| compound | space group | case | method | result | measured |
|---|---|---|---|---|---|
| ordered GaTe0.5Se0.5 | P3m1, trigonal | - | HSE06@PBE | calculated band gap 0.62 eV | GaTe0.5Se0.5 (alloy, monoclinic, C2/m): band gap 1.8 eV (nanostructure, photoluminescence) |
| sulvanite copper niobium sulfide | P-43m, cubic | - | LDA (VWN) | calculated band gap 1.63 eV | - |
| SiGe | P63/mmc | - | DFT (PBE) | ΔH_f 0.35 eV atom⁻¹ | - |
| Al7N2P3As2 | Imm2, orthorhombic | +1% [001] uniaxial strain | DFT (PBEsol) | longest N bond length in the first coordination shell 2.033 Å; mean lateral strain ε_lat -0.322 % | - |